tetragonal CaTiO3 (I4/mcm), -4.5% biaxial strain in the (001) plane / PET-OMat-S (machine-learned potential) / volume 10.8 Å³/atom [observed: unstrained CaTiO3 (I4/mcm): volume = 11.76 Å³/atom (298 K, diffraction)]
Ag₂CoY₈ (C2/m, #12), uniaxial strain ε = +1.5% along [001] / DFT (r2SCAN) / lattice constant a 17.36 Å / lattice constant b 5.233 Å / lattice constant c 6.880 Å / density 5.521 g/cm³ / mean distance to the nearest neighbour 2.871 Å / shortest distance from Ag to its first shell of neighbours 2.882 Å
PdPt2AsTe (P21/m) / hybrid DFT (HSE06) / density of states within about 0.2 eV of the Fermi level 0.322 states/eV per atom
Al2CS (P-4m2) / DFT (r2SCAN) / volume 15.2 Å³/atom
Mo₂PrSi₂C (P4/mmm, #123), -2.25% biaxial strain parallel to (001) / PBEsol+DMFT / largest lasting moment of a d shell in the paramagnet 0.126 μB / largest instantaneous moment of a d shell 1.714 μB / mass enhancement of the quasiparticles 1.090
Mn₄Pt₃ (R3, #146) / DFT (r2SCAN) (remark: not the ground state) / volume 15.2 Å³/atom
Ni₃Fe₇ (C2/m, #12), uniaxially strained by +2% along [001], zero transverse strain / hybrid DFT (HSE06) / magnetic moment 2.29 μB/atom [observed: unstrained Fe0.7Ni0.3 (alloy): saturation moment per atom = 2.272 μB (2 K, mean moment, mainly bcc with minor fcc before annealing)]
Ni₃PtFe₃Mn (Imm2, #44), +1% biaxial strain in (001), no Poisson relaxation / PET-OMat-S (machine-learned potential) / energy relative to the unstrained cell 1.875 meV/atom / mean in-plane stress, positive in tension 2.425 GPa
RbAlBiH (P3m1) / DFT (r2SCAN) / volume 28.1 Å³/atom
WNbZr₁₀ (P1̄, #2) / PET-OMat-S (machine-learned potential) / volume 22.1 Å³/atom
Lu₂YLa₃O₉ (P3m1, #156), -2% biaxial strain parallel to (101̄0) / DFT (r2SCAN) / electron effective mass 1.92 m_e
dimolybdenum carbide (Pnma, #62) / DFT (r2SCAN) / volume 12.4 Å³/atom
PtLa (P6₃/mmc, #194) / hybrid DFT (HSE06) / volume 26.6 Å³/atom
FeLuNSe (P4/mmm, #123) / DFT-PBEsol (remark: not the ground state) / magnetic moment 0.77 μB/atom
Ag₅Co₄Nb (P4/mmm, #123) / DFT-PBEsol / formation energy 0.42 eV/atom
FeTi₄C₂N₃ (R3m, #160) / DFT (LDA) / density of states within about 0.2 eV of the Fermi level 0.257 states/eV per atom
Hg₂Zn₃MgS₂Se₄ (Cm, #8) / DFT (r2SCAN) / formation energy -0.76 eV/atom
Mn₂CaO₅ (Pmmn, #59), uniaxial strain ε = +2% along [001] / M06-SX / theoretical band gap 2.17 eV
Tl₃Pu (Pm3̄m, #221) / DFT (r2SCAN) / density of states within about 0.4 eV of the Fermi level 1.541 states/eV per atom / largest spin moment on one atom 5.615 μB
HP1-silicon disulfide, uniaxial strain ε = -3.6% along [001] / BEEF-vdW / theoretical smallest direct gap 3.606 eV
RhSc₂Mg (P4/mmm, #123) / r²SCAN+SOC / density of states within about 0.2 eV of the Fermi level 0.697 states/eV per atom
TiTa15 (Pm-3m) / hybrid DFT (HSE06) / volume 18.0 Å³/atom
SnW₂S₅Te (Cm, #8) / HSE06+D3 / volume 21.8 Å³/atom
C₁₄H₄S₁₂ (P2₁, #4) / HSE06+D3 / theoretical smallest direct gap 2.194 eV / hole mass (harmonic mean over directions) 1.185 m_e